bronze-phase titanium(IV) oxide(1 1 0), 3.6 Å film / RPBE / ionization potential 7.23 eV; vs experimental value: TiO2 (P42/mnm): ionisation energy = 8 eV ((110) face)
zinc-blende CdTe (F-43m), (110) surface, 11.4 Å film / DFT-r2SCAN / ionization potential 5.47 eV; vs experimental value: ionisation energy = 5.8 eV ((110) face)
wurtzite GaN (P63mc) / PET-OMAD-S (machine-learned potential) / cell volume per atom 11.4 Å^3/atom; vs experimental value: volume = 11.52 Å³/atom (diffraction)
SnGeS2Se2 (Pm), sheet, 1 layer / r²SCAN+D3(BJ) / mean NN distance 2.509 Å / out-of-plane distance between the outermost atoms 2.991 Å / cell parameter a 3.622 Å / length of lattice vector b 6.284 Å
NaMgF3 (Pnma), (001) surface, 5.3 Å film / DFT-r2SCAN / ionization potential 8.18 eV
orthorhombic Ti3MoAl8 (Imm2), neutral Ti-site vacancy (site 1 of 3), 24-atom cell / DFT-r2SCAN / average DOS within approximately ±0.4 eV of the Fermi level 0.477 states/eV per atom
orthorhombic WMoSTe3 (Pmc21), 2D form, 2 layers / HSE06@PBE / theoretical minimum vertical band gap 1.263 eV
hexagonal TiAl (titanium monoaluminide) (P-6m2), (11-20) surface, 10.1 Å film / DFT-PBEsol / average DOS within approximately ±0.2 eV of the Fermi level 0.834 states/eV per atom
orthorhombic Hf2ZrTaSi8 (C222) / DFT-PBEsol / average DOS within approximately ±0.4 eV of the Fermi level 0.246 states/eV per atom
zinc-blende CdS (F-43m), (110) surface, 12.6 Å film / HSE06@PBE / ionization potential 6.65 eV; vs experimental value: CdS (phase not stated): ionisation energy = 6.7 eV (single crystal, (110) face, 1x1 surface)
monoclinic Cs2HfS3(0 1 0) (P21/m), 3.9 Å film / PET-MAD-S 1.6 (machine-learned potential) / surface energy per unit area 0.16 J m-2
NbWTe4 (Cm) / PBE+D3(BJ) / average DOS within approximately ±0.4 eV of the Fermi level 0.472 states/eV per atom
tetragonal InBi (indium monobismuthide) (P4/nmm), (1 0 0) surface, 7.5 Å film / PET-OMAD-S (machine-learned potential) / surface energy per unit area 0.42 J m-2
WC-type molybdenum monophosphide(11-20), 9.6 Å film / DFT-PBE (remark: doubtful: it includes the strain energy of another functional's geometry) / surface energy per unit area 2.41 J m-2
RuNiGe2 (P21/m), (001) surface, 18.9 Å film / DFT-PBEsol / average DOS within approximately ±0.2 eV of the Fermi level 0.404 states/eV per atom
monoclinic GeSn2N4 (P21/m) / DFT-r2SCAN / shortest interatomic distance d_min 1.830 Å